First-principles data

Task: estimate the GGA-PBEsol result for ZnTe (P6422) (-2.4% biaxial strain in the (11-20) plane).
Answer: V/N 24.5 Å^3/atom
Measurements on unstrained ZnTe (F-43m) find a volume of 28.22 Å³/atom (diffraction).

Q: What does r²SCAN+rVV10 give for VTi2Si3C6 (P3m1)?
A: The V/N is 11.4 Å^3/atom.

Q: What does r²SCAN give for Ag3AuIn5Sn3 (Cm)?
A: The V/N is 24.4 Å^3/atom.

Q: What does r²SCAN+D3(BJ)-ATM give for ordered Zr0.5Ti1.5B (P-1) (+1.5% biaxial strain in the (100) plane)?
A: The V/N is 14.1 Å^3/atom.

Q: What does HSE06+D3 give for thiourea (CH4N2S) (Pnma) (at 2 GPa)?
A: The lattice parameter a is 6.996 Å, the length of lattice vector b is 8.194 Å, the c-axis lattice parameter is 5.295 Å, the theoretical density is 1.665 g cm⁻³, the average distance from each atom to its closest neighbor is 1.138 Å and the shortest center-to-vertex distance in the C coordination polyhedron is 1.326 Å.
In experiments on CH4N2S (Pnma), a = 7.657, b = 8.588, c = 5.485 Å (diffraction, on the paper's own axes).

Q: What does MACE-MPA-0 (machine-learned potential) give for ordered Hg0.2Mg0.8O (I4/mmm)?
A: The E_form is -2.20 eV atom⁻¹.

Q: What does EAM (force field) give for TaPd (P4/nmm) (+3% biaxial strain in the (001) plane, other dimensions held) (remark: doubtful: it relaxed to a cell whose proportions differ from the given one's by over 8%)?
A: The E_strain is 31.47 meV atom⁻¹ and the ⟨σ_∥⟩ (tension positive) is 9.306 GPa.

Task: estimate the MACE-MPA-0 (machine-learned potential) result for ordered Cs2Cd0.5Zn0.5Ge (C2/m).
Answer: V/N 41.2 Å^3/atom

Task: estimate the HSE result for Hf2MnSe3S3 (Cm).
Answer: max. atomic spin moment m_s 3.726 μB

Task: estimate the rVV10 result for C4Se6 (P21/c).
Answer: theoretical density 3.895 g cm⁻³, average distance from each atom to its closest neighbor 1.765 Å, lattice parameter a 6.352 Å, length of lattice vector b 6.711 Å, c-axis lattice parameter 10.80 Å and conventional unit-cell parameter β 104.8 degrees

Task: estimate the PET-OMat-S (machine-learned potential) result for NaHg2GaSe3S (Cm).
Answer: V/N 28.3 Å^3/atom

Task: estimate the r²SCAN result for KO (Cmce) (-0.75% uniaxial strain along [100]).
Answer: E_strain 0.221 meV atom⁻¹ and uniaxial stress σ (positive in tension) -0.402 GPa

Task: estimate the PET-OMAD-S (machine-learned potential) result for Pd4CuIn (C2/m).
Answer: bulk modulus 167 GPa

Q: What does HSE give for Pb4MgSe2Te3 (I4mm)?
A: The computed band gap is 0.89 eV.

Task: estimate the vdW-DF-cx result for CoPd4In (Cmmm).
Answer: electronic DOS in a window of about ±0.2 eV centered on the Fermi energy 0.993 states/eV per atom, degree of spin polarisation around E_F -63.23 % and max. atomic spin moment m_s 1.844 μB

Q: What does DFT-LDA give for ordered In0.5Al1.5O3 (C2/m)?
A: The computed direct band gap is 3.373 eV.

Task: estimate the evGW0@r²SCAN result for ZnCdHg4Se2Te4 (C2).
Answer: computed band gap 2.24 eV

Q: What does HSE give for Lu3AlO6 (Cmc21) (+1.2% biaxial strain in the (100) plane)?
A: The V/N is 12.7 Å^3/atom.

Q: What does GGA-PBEsol give for Sr2La2NiW2O12 (R-3m)?
A: The E_form is -2.71 eV atom⁻¹.

Task: estimate the HSE result for K2Ti4O9 (C2/m) (remark: doubtful).
Answer: orientationally averaged effective hole mass (harmonic average) 4.790 m_e

Q: What does DFT-LDA give for Ti2ZrCo3 (P4/mmm)?
A: The V/N is 13.1 Å^3/atom.

Q: What does GGA-PBEsol give for Ag2ZnSiS4 (Pc) (at 3 GPa)?
A: The m_e* is 0.20 m_e.

Q: What does r²SCAN give for Fe2CoPd9 (P4/mmm) (+2.25% shear strain between [001] and [100])?
A: The electronic DOS in a window of about ±0.4 eV centered on the Fermi energy is 0.772 states/eV per atom, the degree of spin polarisation around E_F is -49.99 % and the max. atomic spin moment m_s is 3.480 μB.

Task: estimate the r²SCAN result for RbCrI3 (C2/m).
Answer: max. atomic spin moment m_s 3.834 μB